Compound & Symmetry & System & Method & Result & observed \\
\hline
zinc-blende InAs & F-43m & - & DFT (PBE) & isotropic shear modulus μ (Hill approximation) 25.19 GPa; Hill-averaged Young's modulus 64.42 GPa; energy relative to wurtzite -9.48 meV per atom & shear modulus = 30.5 GPa (isotropic average), Young's modulus = 74 GPa \\
Zn2HgCdS4 & P3m1, No. 156 & - & PBEsol+D3 & theoretical lowest direct band-gap energy E_dir 0.578 eV & - \\
GaInN2 & P3m1, No. 156 & -1.5% strain applied along the [1-100] axis & MACE-MPA-0 (machine-learned potential) & strain energy 1.539 meV per atom; uniaxial tensile stress (negative in compression) -2.364 GPa & - \\
In5PAs4 & R3m, No. 160 & - & SevenNet-0+D3(BJ) (machine-learned potential) & bulk modulus B0 54 GPa & - \\
MoWS3Se & P3m1, No. 156 & -1.5% strain applied along the [0001] axis & PBE+D3(BJ) & average transverse strain 0.072 % & - \\
high quartz (SiO2) & - & (10-10)-plane biaxial strain: -3% & Vashishta (force field) & average volume per atom 13 Å3/atom & unstrained SiO2 (P6222): volume = 13.23 Å³/atom (diffraction) \\
NbTaK2O6 & R3m, No. 160 & (11-20)-plane biaxial strain: -1.5% & r2SCAN meta-GGA & a-axis lattice constant 5.615 Å; cell parameter along the c axis 13.69 Å; density ρ 5.899 g/cm^3; average nearest-neighbor distance 2.094 Å; minimum first-shell distance around K 2.725 Å; longest center-to-vertex distance in the K coordination polyhedron 2.862 Å & - \\
WMoZrHf3N6 & R3, No. 146 & (0001)-plane biaxial strain: -1.2% & MACE-MPA-0 (machine-learned potential) & strain energy 4.089 meV per atom; direction-averaged in-plane stress σip (positive for tension) -4.883 GPa & - \\
YTaO4 & Cmmm & on the lattice of ScTaO4 & HSE06 hybrid DFT & theoretical lowest direct band-gap energy E_dir 4.455 eV & unstrained YTaO4 (C2/c): optical gap = 5.0 eV (single crystal, absorption edge from Tauc plots of polarized transmittance) \\
LiPt2Ge & Fm-3m & - & DFT (PBEsol) & D(E) averaged from about 0.2 eV below to about 0.2 eV above EF 0.539 states/eV per atom; average band velocity magnitude at EF 5.857 10⁵ m/s & - \\
AlCdInO4 & R3m & at 7.5 GPa & DFT (PBEsol) & a-axis lattice constant 3.261 Å; cell parameter along the c axis 26.70 Å; density ρ 6.448 g/cm^3; average nearest-neighbor distance 1.966 Å; average distance from the Al site to its 5 nearest neighbors 1.869 Å & - \\
HgCdS2 & P4/mmm, No. 123 & - & DFT (PBE) & D(E) averaged from about 0.2 eV below to about 0.2 eV above EF 0.244 states/eV per atom; average band velocity magnitude at EF 4.876 10⁵ m/s & - \\